LaPd4In2 (I4/mmm), (101) surface, 4.4 Å film by r2SCAN+SOC => density of states within about 0.2 eV of the Fermi energy 0.590 states/eV per atom
Fe3CoN4 (P-43m) by PBEsol => ΔEf -0.27 eV per atom
CoCu3Sn6 (P2_1/c) by r²SCAN => shortest interatomic contact 2.540 Å
CrAl (Imma), (110) surface, 8.6 Å film by r²SCAN (remark: doubtful) => work function 4.35 eV
CsH4AlO2F4 (C2/c), neutral missing fluorine atom (VF) (site 1 of 2), 24-atom cell by HSE06 (remark: doubtful: a label or description may not fit the structure that was computed) => average outward relaxation of the first-neighbor shell around the defect -0.007 Å, greatest distance moved by any host atom 2.432 Å
ZnS (P3m1) by HSE06 => calculated maximum gap around the Fermi energy 3.427 eV, calculated gap between the highest occupied and lowest unoccupied levels 3.427 eV; vs experiment: ZnS (phase not stated): band gap 3.54 eV (300 K, direct)
Cr2Ir (Fd-3m), antimony-on-chromium substitution (SbCr), 1 in 16 by PBEsol => substitution energy E_sub 2.40 eV
Mg3Cd3S4Te2 (Pm), neutral missing magnesium atom (VMg) (site 1 of 3), 24-atom cell by MVS (remark: doubtful: the moment doesn't fit the electron count, so bands are partly filled on this k-mesh) => total spin moment per cell 1.313 μ_B, largest on-site spin moment 0.312 μ_B
Ba2CaYTe4 (P2/m), neutral missing tellurium atom (VTe) (next to 3 Ba, 2 Ca and 1 Y), 32-atom cell, from the pure elements by HSE06 (remark: doubtful: it includes the strain energy of another functional's geometry) => energy of formation 4.46 eV
TaSnS4 (C2/m), two-dimensional crystal, 3 layers by rVV10 (remark: doubtful) => work function 5.83 eV
CsRb2Mg12As9 (Cmmm) by PBEsol => volume 26.0 Å³ per atom
fluorite PaO2 by r²SCAN => volume 13.4 Å³ per atom; vs experiment: volume 14.00 Å³/atom (diffraction)
InMnGaF6 (P312) by HSE06 => calculated maximum gap around the Fermi energy 4.322 eV, calculated gap between the highest occupied and lowest unoccupied levels 4.322 eV, largest on-site spin moment 4.647 μ_B
GaAl4AsSb4 (R3m), (11-20) facet, 4.3 Å film by HISS => calculated minimum direct band gap 2.468 eV
W5MoIr5Cu (Pm), rhenium-on-tungsten substitution (ReW) (site 5 of 5), 1 in 10 by MACE-MPA-0 (machine-learned potential) => substitution energy E_sub -0.06 eV
Ba2OsH6 (Fm-3m), (111) facet, 9.2 Å film by HSE06 => surface energy per unit area 0.40 J m⁻²
Cs2BiF6 (P-3m1), (10-10) facet, 5.6 Å film by r²SCAN => calculated band gap 0.00 eV
Hf2Ti3Ge4 (P2_1/c), (010) facet, 10.3 Å film by optB88-vdW (remark: doubtful: it includes the strain energy of another functional's geometry) => surface energy per unit area 2.14 J m⁻²
RhNi3Ge4 (Pm), neutral missing germanium atom (VGe) (site 1 of 4), 32-atom cell, from the pure elements by rev-vdW-DF2 (remark: doubtful: it includes the strain energy of another functional's geometry) => energy of formation 2.43 eV
MgY2HfO6 (P21/c), P substituting for O (site 3 of 3), 1 in 24 by r²SCAN => calculated maximum gap around the Fermi energy 2.515 eV, calculated gap between the highest occupied and lowest unoccupied levels 1.040 eV
Cs4Ca4AsPSb2 (I4mm) by PBEsol => ΔEf -0.83 eV per atom
CoAuIn (P3m1), (11-20) surface, 4.4 Å film by vdW-DF-cx => calculated band gap 0.00 eV
FePdP (P4/nmm), (100) facet, 5.4 Å film by r2SCAN+rVV10 => density of states within about 0.2 eV of the Fermi energy 0.538 states/eV per atom, DOS spin polarization near EF -14.83 %, largest on-site spin moment 2.577 μ_B
ScNi2P2 (P-3m1), niobium-on-scandium substitution (NbSc), 1 in 6 by PBEsol+DMFT => maximum dynamically screened moment of a d shell in the paramagnetic state 0.121 μ_B, highest instantaneous on-site magnetic moment of the d electrons 1.735 μ_B